Task: estimate the r2SCAN result for MoRuSi [Pnma, no. 62].
Answer: cell volume per atom 14 Å^3/atom

Task: estimate the r2SCAN+rVV10 result for CdP2 [P41212].
Answer: B0 65 GPa

Task: estimate the r2SCAN result for the (2 0 1) facet of Hf₅ZrN₅ [C2/m, no. 12].
Answer: specific surface energy 2.0 J/m^2

Q: What does r2SCAN give for RbCuU2V2O12 [P21/c]?
A: The net magnetization is 0.0 μB/atom.

Task: estimate the r2SCAN+rVV10 result for Pt₂AsP₃ [R-3, no. 148].
Answer: crystal density 9.57 g/cm3, energy relative to competing phases 31 meV atom⁻¹ and atomization energy per atom 5.04 eV/atom

Q: What does r2SCAN give for Mn₁₂CP₂₃ [P1, no. 1]?
A: The crystal density is 4.72 g/cm3, the energy relative to competing phases is 108 meV atom⁻¹, the atomization energy per atom is 3.78 eV/atom and the density of states at the Fermi energy is 0.11 per eV per atom.

Q: What does r2SCAN give for Sc6Hf15C19 [P-3]?
A: The crystal density is 9.89 g/cm3, the energy relative to competing phases is 70 meV atom⁻¹, the atomization energy per atom is 7.51 eV/atom and the density of states at the Fermi energy is 0.07 per eV per atom.

Q: What does an estimate of Ce³⁺'s light (PBEsol ΔSCF and a learned potential's force constants) give for CaLu₂O₄ [Pnma, no. 62] (site: Lu)?
A: The estimated Ce³⁺ Stokes shift is 0.27 eV and the estimated FWHM of each of the two Ce³⁺ emission bands at 300 K is 220 meV.

Task: estimate the HSEsol result for La₁₅CuO₂₄ [C2, no. 5].
Answer: net magnetization 0.0 μB/atom

Task: estimate the r2SCAN+U result for the (100) surface of NiCr2O7 [P-1].
Answer: H₂O adsorption energy at a metal or metalloid cation site -0.98 eV, NH₃ adsorption energy at a metal or metalloid cation site -1.38 eV and cation-site adsorption energy of H₂O relative to that of NH₃ 0.40 eV

Task: estimate the r2SCAN result for Ca₂CuAlAs₂Se [P2/m, no. 10].
Answer: high-frequency dielectric constant ε∞ (r2SCAN) 8.64

Task: estimate the r2SCAN+rVV10 result for InV₃O₆ [C2/m, no. 12].
Answer: formation energy from the elements -2.3 eV/atom

Q: What does r2SCAN give for Ac₃GeS₂ [Pmma, no. 51]?
A: The formation energy from the elements is -1.9 eV/atom.

Task: estimate the r2SCAN result for NaZr₆N₃S₆ [P-31m, no. 162].
Answer: net magnetization 0.0 μB/atom

Task: estimate the r2SCAN result for the (2 0 1) facet of Ti₄NbOs [C2/m, no. 12].
Answer: vacuum work function 3.8 eV

Q: What does r2SCAN give for SrCaNi [Pnma]?
A: The net magnetization is 0.0 μB/atom.

Task: estimate the HSE06 result for Mg₇Si₆PoF₄₂ [R-3, no. 148].
Answer: calculated E_gap 7.5 eV

Q: What does r2SCAN+rVV10 give for Hg2HfBr6 [P-1]?
A: The cell volume per atom is 30 Å^3/atom.

Q: What does r2SCAN give for WMnCo2 [Fm-3m]?
A: The maximum local moment m_max is 3.52 Bohr magnetons, the spontaneous magnetization is 1.54 T, the magnitude of the spin polarization at the Fermi level is 34 % and the energy change from FM to the most stable non-FM ordering is 123.2 meV per magnetic atom.

Task: estimate the r2SCAN+rVV10 result for Sr₃Sn₂Se₅ [C2/m, no. 12].
Answer: modulus of rigidity (G) 28 GPa and Young modulus 71 GPa

Task: estimate the r2SCAN result for a neutral O vacancy in Li₁₂Al₁₃O₂₆ [P-1, no. 2].
Answer: total magnetic moment change ΔM upon vacancy formation 0.00 Bohr magnetons

Q: What does r2SCAN give for Y₃RuSi₃ [C2/m, no. 12]?
A: The average energy of a set of vacancies is 1.98 eV.

Task: estimate the r2SCAN result for SbO(AsO₄) [P2₁2₁2₁, no. 19].
Answer: VB1–VB2 splitting at the VBM 0.00 eV, smallest energy separation to the next band among states near the valence band maximum 0.00 eV and absolute VBM offset between spin channels 0.00 eV

Task: estimate the r2SCAN+rVV10 result for Cs₂SiTe₃ [C2/m, no. 12].
Answer: calculated E_gap 1.4 eV